TiSiC2 [R3m, rhombohedral] by PET-MAD-S 1.6 (machine-learned potential) → volume 11.7 A^3/atom
Li2InFeO4 [F222, orthorhombic], cobalt incorporated on the iron sublattice, 1 in 4 by DFT-PBE (remark: doubtful) → lattice parameter c 9.277 Å, doped-site bond distance d_avg, averaged over the 6 nearest neighbours 2.032 Å, volumetric strain based on volume per atom -0.154 %
Pt2S2SeTe [P3m1, trigonal], two-dimensional crystal, 2 layers by PBE+D3(BJ) → cleaving energy 0.78 J m-2
(010) BaGa2As2 surface [P2_1/c, monoclinic], 9.9 Å film by BLYP+D3 → EA 2.07 eV
(001) ordered Mg0.6Zn0.4O surface [Immm, orthorhombic], 15.1 Å film by DFT (r2SCAN) → surface energy γ 1.85 J m-2
(001) Sb3N5 surface [Cmcm, orthorhombic], 15.6 Å film by SevenNet-l3i5 (machine-learned potential) → surface energy γ 1.29 J m-2
(110) Cs2AgGaF6 surface [Fm-3m, cubic], 9.5 Å film by DFT-PBE → surface energy γ 0.28 J m-2
(11-20) ordered In0.5Sc0.5N surface [P3m1, trigonal], 7.1 Å film by hybrid DFT (HSE06) → calculated lowest direct bandgap 2.507 eV
(11-20) SrMg2CO surface [P3m1, trigonal], 3.7 Å film by DFT-PBEsol → surface energy γ 0.90 J m-2
Ba2HfZrO6 [P4/mmm, tetragonal] by PET-MAD-S 1.6 (machine-learned potential) → bulk elastic modulus 157 GPa
indium monoselenide, gallium incorporated on the indium sublattice in a sheet, 1 in 16 by DFT-PBEsol → EA 3.73 eV
Pb2GeSiO8 [I-4] by DFT (r2SCAN) → volume 11.0 A^3/atom
SnWS2TeSe [P3m1, trigonal] by DFT (r2SCAN) → near-Fermi-level density of states (DOS, window half-width ≈ 0.4 eV) 0.181 states/eV per atom
Al2NP [R-3m, rhombohedral] by PET-OMAD-S (machine-learned potential) (remark: without LO-TO splitting) → top zone-centre optical mode 494 cm⁻¹
Au3Zn [Pm-3m, cubic] by DFT-PBEsol → near-Fermi-level density of states (DOS, window half-width ≈ 0.2 eV) 0.320 states/eV per atom, mean magnitude of the group velocity on the Fermi surface 9.726 10⁵ m/s
ZrSeTe [P-6m2] by rSCAN → near-Fermi-level density of states (DOS, window half-width ≈ 0.4 eV) 0.422 states/eV per atom
KInS2 [R-3m, rhombohedral] by PET-MAD-S 1.6 (machine-learned potential) → volume 24.0 A^3/atom; vs experiment: KInS2 (C2/c): volume = 27.91 Å³/atom (diffraction)
ordered W0.6Mo0.4N [Cm, monoclinic], neutral interstitial boron atom, 30-atom cell by DFT-PBEsol → near-Fermi-level density of states (DOS, window half-width ≈ 0.4 eV) 0.405 states/eV per atom
In3AlGa2P3As3 [Cm, monoclinic] by DFT-PBEsol → a-axis length 7.047 Å, cell parameter along the b axis 12.21 Å, lattice parameter c 7.101 Å, calculated density 4.773 g/cm^3, nearest-neighbor distance averaged over all atoms 2.468 Å, interaxial angle β in the conventional cell 109.3 deg
WMo2S6 [Cm, monoclinic], two-dimensional crystal, 2 layers by CHGNet 0.3.0+D3(BJ) (machine-learned potential) → cleaving energy 0.49 J m-2
(11-20) ScHfSi surface [P6_3/mmc, hexagonal], 4.7 Å film by RPBE (remark: doubtful: it includes the strain energy of another functional's geometry) → surface energy γ 1.02 J m-2
TiSnS4 [P2/m, monoclinic] by PBE+D3(BJ) → E_f -0.89 eV atom⁻¹
In3Ga4AlSe8 [P3m1, trigonal] by PET-OMat-S+D3(BJ) (machine-learned potential) → elastic stiffness c44 9.67 GPa
(100) lanthanum tantalate surface [I-4m2, tetragonal], 10.0 Å film by DFT (r2SCAN) → VBM depth below vacuum 5.68 eV